DFT results

Compound	Symmetry	Method	V/N [Å³/atom]	measured
parascandolaite (potassium trifluoromagnesate)	-	r2SCANh	12.5	volume = 12.67 Å³/atom (diffraction)
B2 RuGa	Pm3̄m	DFT-PBEsol	13.4	volume = 13.64 Å³/atom (diffraction)